Calculated properties

formula & space group & system & theory & remark & result & lab value \\
\hline
Al2TaNbO8 & Immm & - & SevenNet-l3i5 (machine-learned potential) & - & average volume per atom 11 Å³/atom & - \\
LaAg2GeSi & I4mm & +2.4% biaxial strain in the (001) plane & HSE06 & - & average DOS within approximately ±0.2 eV of the Fermi level 0.234 states/eV per atom; strain energy per atom 11.00 meV atom⁻¹; average in-plane stress (σ$_{xx}$ + σ$_{yy}$)/2 (tensile > 0) 3.034 GPa & - \\
O$_4$TeZn & #13 & biaxially strained by +3.6% in the (010) plane, cell otherwise fixed & r2SCAN & - & minimum optical phonon frequency ω$_{min}$ at the Γ point (imaginary modes negative) 90.73 cm⁻¹ & - \\
Mg$_2$N$_2$Sr & #164 & (0001) biaxial strain, ε = +1% & vdW-DF & - & strain energy per atom 1.744 meV atom⁻¹; average in-plane stress (σ$_{xx}$ + σ$_{yy}$)/2 (tensile > 0) 1.800 GPa & - \\
RhTa$_5$ & #123 & - & r2SCAN & - & minimum optical phonon frequency ω$_{min}$ at the Γ point (imaginary modes negative) 72.22 cm⁻¹ & - \\
GaOSc$_2$Zr & #123 & - & PBEsol & - & minimum optical phonon frequency ω$_{min}$ at the Γ point (imaginary modes negative) 128.4 cm⁻¹ & - \\
rock-salt indium nitride & #225 & -3% [110] uniaxial strain & MS-B86bl & - & average volume per atom 13 Å³/atom & unstrained InN (P63mc): volume 15.39 Å³/atom (diffraction) \\
AlTi$_5$ & #187 & at a pressure of 10 GPa & EAM (force field) & - & minimum optical phonon frequency ω$_{min}$ at the Γ point (imaginary modes negative) 63.90 cm⁻¹ & - \\
ordered CaMg$_{1.5}$Zn$_{0.5}$ & #166 & - & HSE06 & - & calculated band gap 0.0 eV & - \\
ordered Sc$_{0.5}$Al$_{0.5}$N & #12 & - & HISS & without LO-TO splitting & highest phonon wavenumber at q = 0 (without LO–TO splitting) 755 cm⁻¹ & - \\
ordered CdS$_{0.4}$Se$_{0.6}$ & #160 & - & HSE06 & - & calculated band gap 1.5 eV & - \\
Br$_5$FrK$_4$ & #71 & +3.6% [010] uniaxial strain & PBEsol & - & average volume per atom 39 Å³/atom & - \\
Y4N2S2Se & C2/m & - & PET-OMat-S (machine-learned potential) & - & average volume per atom 22 Å³/atom & - \\
Ti4VIr3 & I4/mmm & - & PBEsol & - & average volume per atom 14 Å³/atom & - \\
MgV2O6 & C2/m & -0.8% biaxial strain in the (001) plane & r2SCAN & - & long-wavelength refractive index n$_∞$ averaged over polarisation directions 1.976 & - \\
InSbSe3 & Cmc21 & -1.5% uniaxial strain along [100] & r2SCAN+D3(BJ) & - & strain energy per atom 1.445 meV atom⁻¹; tension-positive uniaxial stress -1.169 GPa & - \\
Se$_2$SnTe$_2$Zn$_2$ & #3 & - & PET-MAD-S 1.6 (machine-learned potential) & - & bulk modulus B$_0$ 38 GPa & - \\
In3GaAsP3 & Pm & - & HSE06 & - & calculated band gap 1.2 eV & - \\
Al$_5$BiP$_3$Sb & #160 & [1$\bar{1}$00]–[0001] shear strain: +3.6% & HSE06 & - & strain energy per atom 3.180 meV atom⁻¹; shear stress 1.155 GPa & - \\
Au$_2$CdS$_2$SeSiTe & #8 & - & TPSS & - & calculated band gap 0.4 eV & - \\
WTaRuNi & Pmmm & on the lattice of WMoRuNi & optPBE-vdW & - & average DOS within approximately ±0.2 eV of the Fermi level 0.720 states/eV per atom; mean magnitude of the group velocity on the Fermi surface 5.014 10⁵ m/s; maximum atom-resolved spin moment 0.000 μB & - \\
Au$_2$BaGa$_2$ & #139 & - & vdW-DF2 & - & E$_f$ -0.6 eV atom⁻¹ & - \\
AuRuZnZr & #119 & - & HSEsol & - & calculated band gap 0.0 eV & - \\
ordered In$_{0.5}$Ga$_{0.25}$Al$_{0.25}$As$_{0.75}$P$_{0.25}$ & #8 & - & MACE-MPA-0+D3(BJ) (machine-learned potential) & - & average volume per atom 25 Å³/atom & - \\